DFT results

## SrPbSeO6 (P312)
PBEsol results
volume: 14.3 Å³ per atom

## RbAgGe2 (P4/mmm)
SevenNet-0 (machine-learned potential) results
remark: doubtful: it relaxed to a cell whose proportions differ from the given one's by over 8%
volume: 41.3 Å³ per atom

## PdInSn (F-43m)
PET-OMat-S (machine-learned potential) results
volume: 23.0 Å³ per atom

## NaCl-type AgI
PET-OMAD-S (machine-learned potential) results
volume: 26.8 Å³ per atom
experimental value: AgI (P6mm): volume = 34.45 Å³/atom (diffraction)